Computed values

As measured, TaO2 (I41/a) has a volume of 11.31 Å³/atom (diffraction). At the PBE level, TaO2 (Pbca) shows a mean atomic volume of 10.9 Å3/atom.